compound	symmetry	case	experiment	theory	result
ordered Ta0.75Nb0.25	Cmcm, no. 63	-	-	r2SCAN	electron-phonon coupling parameter 1.117; mean free path of electrons at 300 K 2.683 nm
chalcopyrite CuGaS2	-	uniaxially strained by -1% along [110]	unstrained CuGaS2 (I-42d): volume = 18.75 Å³/atom (diffraction)	PBEsol	volume 18.2 A^3/atom